## MgMn6Sn6 intermetallic (space group #191), -0.5% (0001) biaxial strain
DFT-PBEsol results
volume: 16.7 Å³ per atom

## BCT-ZnO
r2SCAN+rVV10 results
volume: 12.2 Å³ per atom
measured: ZnO (P63mc): volume 11.90 Å³/atom (293 K, diffraction)

## RuNi intermetallic (space group #166)
PET-OMat-S (machine-learned potential) results
volume: 12.5 Å³ per atom

## PdNi5Sn2 intermetallic (space group #25)
DFT-PBE results
volume: 13.6 Å³ per atom

## tantalum phosphide (TaP) (space group #187)
PET-MAD-S 1.6 (machine-learned potential) results
volume: 15.7 Å³ per atom

## hafnium tin oxide (HfSnO4) (space group #13)
MACE-MPA-0 (machine-learned potential) results
volume: 12.4 Å³ per atom

## Ti2CN (space group R-3m)
PET-OMat-S (machine-learned potential) results
volume: 9.9 Å³ per atom

## rubidium cobalt manganese fluoride (RbCoMnF6) (space group #12)
PBE+U results
volume: 16.1 Å³ per atom

## MoCo intermetallic (space group #166)
EAM (force field) results
volume: 14.0 Å³ per atom

## Na2CoGeO4 (space group #31), alternating spin-up and spin-down (001) planes
DFT-PBEsol results
volume: 13.3 Å³ per atom
measured: Na2CoGeO4 (Pc): volume 13.38 Å³/atom (diffraction)

## Pd2AgRu intermetallic (space group #225)
DFT-PBEsol results
volume: 15.1 Å³ per atom

## In3As2Sb (space group #156)
WC results
volume: 30.1 Å³ per atom

## ordered CdS0.5Te0.5 (space group #115)
PET-OMAD-S (machine-learned potential) results
volume: 29.2 Å³ per atom

## ordered Cs0.75Rb0.25 (space group #225), +2% (111) biaxial strain
DFT-PBE results
volume: 111.9 Å³ per atom

## LiNiOS (space group #160), P = 8 GPa
DFT-PBE results
volume: 10.6 Å³ per atom

## KRbCu2F6 (space group Fm-3m)
PET-OMat-S (machine-learned potential) results
volume: 13.9 Å³ per atom

## yttrium gallium aluminum nitride (YGaAlN3) (space group #8), +1.5% [100] uniaxial strain
DFT-PBE results
volume: 13.1 Å³ per atom

## tin oxide (SnO2) (space group #180)
SevenNet-0 (machine-learned potential) results
volume: 23.4 Å³ per atom
measured: SnO2 (P42/mnm): volume 11.91 Å³/atom (diffraction)

## indium scandium oxide (InScO3) (space group #156), +2.4% (11-20) biaxial strain
MACE-MPA-0 (machine-learned potential) results
volume: 12.6 Å³ per atom

## hafnium niobium carbide (HfNbC2) (space group #166)
PET-OMat-S (machine-learned potential) results
volume: 11.9 Å³ per atom

## K4PbI6 (space group Pbam)
MACE-MPA-0 (machine-learned potential) results
volume: 44.6 Å³ per atom

## Pb2SbTaO6 (space group #38)
MACE-MPA-0 (machine-learned potential) results
remark: doubtful: it relaxed to a cell whose proportions differ from the given one's by over 8%
volume: 17.5 Å³ per atom

## indium gallium nitride (InGa2N3) (space group #119)
DFT-PBEsol results
volume: 12.6 Å³ per atom

## ilmenite-type MgGeO3, P = 2.5 GPa
PBE+D3 results
volume: 10.0 Å³ per atom
measured: MgGeO3 (R-3) at ambient pressure: volume 9.67 Å³/atom (diffraction)

## CuSeO4 (space group #63)
CHGNet 0.3.0 (machine-learned potential) results
volume: 12.5 Å³ per atom

## indium aluminum nitride (InAl2N3) (space group #36), -1% (001) biaxial strain
PET-OMat-S (machine-learned potential) results
volume: 12.0 Å³ per atom

## BaAuTeF (space group P4/nmm)
DFT (LDA) results
volume: 22.5 Å³ per atom

## AgCu2Sn intermetallic (space group #216)
PET-OMat-S (machine-learned potential) results
volume: 16.4 Å³ per atom

## cadmium zinc telluride (Cd2ZnTe3) (space group #44)
DFT (LDA) results
volume: 31.3 Å³ per atom

## NaAs (space group P4/mmm)
revPBE results
volume: 21.8 Å³ per atom

## Ca3AsSb (space group #25), -1% (001) biaxial strain
PET-OMAD-S (machine-learned potential) results
volume: 34.7 Å³ per atom

## hexagonal antiperovskite NaBa3N
DFT-r2SCAN results
volume: 43.5 Å³ per atom